Simulation summary

formula, space group, observed, method, volume [Å³ per atom]
TbKTe₄, P4/nbm, -, r²SCAN, 34.5
AlLi₈As, P6₃mc, -, GGA-PBE, 16.9
cubic perovskite cesium magnesium chloride, -, -, r2SCAN+rVV10, 25.6
AlGaIn₂N₄, I-4, -, r2SCANh, 12.9
MnSi, Pm-3m, MnSi (P213): volume 11.82 Å³/atom (diffraction), GGA-PBE, 10.9
Li2GeO3, P21/c, Li2GeO3 (Cmc21): volume 10.66 Å³/atom (diffraction), r²SCAN, 11.0
Ta₂CTe₂, P-3m1, -, r2SCAN+rVV10, 19.7
Na₄GeSe₄, P-42₁c, -, GGA-PBE, 26.9
lithium aluminum sulfate (LiAl(SO₄)₂), P-4, -, r²SCAN, 14.6
LiVO2F, Cc, -, r2SCAN+rVV10, 9.5
nickel disulfide (NiS₂), P2₁/c, "NiS2 (Pa-3): volume 15.32 Å³/atom (295 K, diffraction)", GGA-PBE, 19.9
Al₂Ru₆Ca₃Ge₄, I4/mmm, -, r²SCAN, 18.3
K3Au3SbAs, R3m, -, r2SCAN+rVV10, 28.2
europium orthoniobate (EuNbO₄), P2/c, -, r²SCAN, 12.7
RbScO2, P63/mmc, volume 14.63 Å³/atom (diffraction), GGA-PBE, 15.0
Co₂AgF₆, C2/m, -, r2SCAN+U, 12.8
K₂SiTe₃, C2/m, -, r²SCAN, 39.2
RhNb, Pmma, RhNb (P4/mmm): volume 15.38 Å³/atom (diffraction), r²SCAN, 15.6
Sc3InO6, R3, -, r2SCAN+rVV10, 11.9
namansilite (MnNaSi₂O₆), -, volume 10.60 Å³/atom (diffraction), r²SCAN, 10.6
TaAlCa₂O₆, P2₁/c, -, HSE06, 11.1
CoBa₂As₂, C2/m, -, r²SCAN, 29.9
La4Pt3Ge4, C2/m, -, r²SCAN, 22.9
beta-potassium carbonate, -, K2CO3 (P21/c): volume 15.71 Å³/atom (diffraction), r²SCAN, 15.5
PdBaGe₃, I4mm, -, GGA-PBE, 22.3
AuAg₂SbTe₃, Cc, -, r2SCAN+rVV10, 28.7
Fr3AuSn4, P-4m2, -, r²SCAN, 46.6
Ba₃P₁₄, P1, Ba3P14 (P21/c): volume 24.94 Å³/atom (diffraction), r2SCAN+rVV10, 26.6
Mn₇Sr₇O₁₉, P2/m, -, r2SCAN+U, 11.9
iron oxychloride (FeOCl), Imm2, FeOCl (Pmmn): volume 16.47 Å³/atom (diffraction), r2SCAN+U, 19.4
Mn₄NF₅, P1, -, r2SCAN+U, 15.5
Mg₂Na₃SbO₆, C2/m, -, r²SCAN, 11.0